Calculated properties

formula & symmetry & case & theory & remark & result & observed \\
\hline
CaGa2O4 & P2_1 & - & DFT (r2SCAN) & - & cell volume per atom 13 Å^3/atom & CaGa2O4 (P21/c): volume = 13.29 Å³/atom (diffraction) \\
Al2SbAs & P4/mmm & +1.2% uniaxial strain along [110] & DFT (LDA) & - & calculated bandgap 0.0 eV & - \\
P2S3 & R-3m & - & MACE-MPA-0+D3(BJ) (machine-learned potential) & - & cell volume per atom 19 Å^3/atom & - \\
MgPb3S2Se2 & R-3m & - & DFT (r2SCAN) & - & hole eff. mass (directional harmonic avg.) 0.214 m_e & - \\
CdMg2Pt3Zn2 & Immm & - & hybrid DFT (HSE06) & - & E_f -0.7 eV/atom & - \\
AuCuSi & F-43m & - & HISS+SOC & - & calculated bandgap 0.0 eV & - \\
CoMoRu2 & P4/mmm & - & PET-OMat-S (machine-learned potential) & - & elastic stiffness constant C44 186.4 GPa; Poisson's ratio (Voigt–Reuss–Hill average) 0.274; longitudinal acoustic velocity (polycrystalline average) 6.357 km s⁻¹; vt (polycrystal) 3.545 km s⁻¹; ΘD (elastic) 495.1 K & - \\
Cd2MgS2Se & Imm2 & - & DFT (PBEsol) & - & calculated bandgap 1.5 eV & - \\
Al3AsSb2 & P3m1 & at 2 GPa & PET-OMAD-S (machine-learned potential) & - & lattice thermal conductivity at room temperature, averaged over x, y and z 25.15 W/m-K; κL (⊥ c, 300 K) 26.98 W/m-K; lattice thermal conductivity in the c direction at room temperature 21.49 W/m-K; Tr(κL)/3 at room temperature with zero isotopic mass variance 25.48 W/m-K & - \\
Ge4C & R3m & - & DFT (PBEsol) & - & cell volume per atom 18 Å^3/atom & - \\
AgAuGe2La & I-4m2 & - & MACE-MPA-0 (machine-learned potential) & - & Voigt–Reuss–Hill shear modulus 33.95 GPa; Hill-averaged Young's modulus 89.66 GPa; elastic stiffness constant C11 136.3 GPa; elastic stiffness constant C12 44.21 GPa; elastic stiffness constant C13 66.50 GPa; elastic stiffness constant C33 122.9 GPa & - \\
CN4Rb4Si & C2/m & lattice fixed to that of K4SiCN4 & DFT (r2SCAN) & - & wavenumber of the lowest-lying optical phonon at the Brillouin zone centre (negative if imaginary) 32.36 1/cm; mean high-frequency relative permittivity 3.118; mean long-wavelength refractive index 1.766 & - \\
AgCuF6 & R-3 & - & DFT (r2SCAN) & doubtful & unit-cell edge length a 5.025 angstrom; c lattice constant 13.69 angstrom & - \\
Au2La2OS5 & P1 & - & DFT (r2SCAN) & doubtful & mean high-frequency relative permittivity 8.424; mean long-wavelength refractive index 2.902 & - \\
hexagonal CdTe & - & +3% equibiaxial strain in (11-20) & SevenNet-l3i5 (machine-learned potential) & - & wavenumber of the lowest-lying optical phonon at the Brillouin zone centre (negative if imaginary) 28.39 1/cm & - \\
MgO2Zn & P4/nmm & at 4 GPa & WC & - & calculated bandgap 2.1 eV & Mg0.5Zn0.5O (alloy): band gap = 4.5 eV (film) \\
BGaNSb & P3m1 & - & DFT (r2SCAN) & - & density of states N(E) averaged over approximately EF ± 0.2 eV 0.112 states/eV per atom; ωp (basal plane) 3.006 eV; direction-averaged resistivity scaling figure of merit (ρ0λ) 42.47 10⁻¹⁶ Ω m²; ab-plane ρ × λ 34.50 10⁻¹⁶ Ω m² & - \\
CuPS3 & P4_2/mnm & uniaxial [001] strain of +1.2% & r2SCAN+D4 & - & strain energy Es 0.571 meV/atom; σ (uniaxial, tension positive) 0.755 GPa & - \\
Ni4SeO3 & I-42m & - & hybrid DFT (HSE06) & - & cell volume per atom 12 Å^3/atom & - \\
monoclinic HfO2 & P21/c & -2.4% uniaxial strain along [100] & DFT (r2SCAN) & - & unit-cell edge length a 4.971 angstrom; b 5.208 angstrom; c lattice constant 5.264 angstrom; crystal density 10.37 g/cc; nearest-neighbor distance averaged over all atoms 2.059 angstrom; minimum first-shell distance around O 2.026 angstrom & HfO2 (P21/c): a = 5.117, b = 5.175, c = 5.291 Å (on the paper's own axes); unstrained HfO2 (monoclinic, baddeleyite type, P21/c): density = 10.108 g/cm³ (298 K, X-ray density) \\
As3Bi2GaIn4 & R3m & lattice fixed to that of GaIn4As3Sb2 & DFT (r2SCAN) & - & nearest-neighbor distance averaged over all atoms 2.616 angstrom; ⟨d⟩ from the Bi site to its 4 NNs 2.781 angstrom & - \\
Mg2SnTe4Tl2 & C2/m & - & HISS+SOC & - & calculated bandgap 1.0 eV & - \\
La3P2S & P-3m1 & - & PBEsol+D3(BJ) & - & E_f -1.9 eV/atom & - \\
Cs2H2SSe & Pm & - & DFT (r2SCAN) & - & crystal density 3.197 g/cc; nearest-neighbor distance averaged over all atoms 2.034 angstrom; unit-cell edge length a 4.924 angstrom; b 5.529 angstrom; c lattice constant 7.401 angstrom; lattice parameter β (conventional cell) 102.4 degrees & - \\
Ca4PbTe5 & I4/mmm & [100], [001] shear strain component = +1.8% & PET-OMAD-S (machine-learned potential) & without LO-TO splitting & highest Γ-point phonon frequency 187 1/cm & - \\
PtIrNi2Si2 & P3m1 & - & DFT (r2SCAN) & - & bulk resistivity × MFP, c direction 15.66 10⁻¹⁶ Ω m² & - \\
CGeNbTi & P6_3mc & - & hybrid DFT (HSE06) & - & E_f -0.8 eV/atom & - \\
In2Pt & I4/mcm & - & DFT (PBEsol) & - & free-carrier plasma energy averaged over all directions 6.553 eV; ωp (basal plane) 6.938 eV; intraband plasma frequency ωp (E ∥ c) 5.705 eV; direction-averaged resistivity scaling figure of merit (ρ0λ) 11.18 10⁻¹⁶ Ω m²; ab-plane ρ × λ 10.24 10⁻¹⁶ Ω m²; bulk resistivity × MFP, c direction 13.66 10⁻¹⁶ Ω m² & - \\
InPd2Sr & R-3m & - & BEEF-vdW & - & density of states N(E) averaged over approximately EF ± 0.2 eV 0.483 states/eV per atom; average Fermi velocity 7.126 10⁵ m/s & - \\
AsP2SeY4 & P2/m & -1.5% equibiaxial strain in (001) & DFT (r2SCAN) & without LO-TO splitting & highest Γ-point phonon frequency 315 1/cm & - \\
AgAl2Cu & Pmmm & - & GAM & - & density of states N(E) averaged over approximately EF ± 0.2 eV 0.321 states/eV per atom; average Fermi velocity 9.238 10⁵ m/s & - \\
CrSn4 & Im-3m & lattice fixed to that of CrAl4 & DFT (r2SCAN) & - & wavenumber of the lowest-lying optical phonon at the Brillouin zone centre (negative if imaginary) -69.46 1/cm & - \\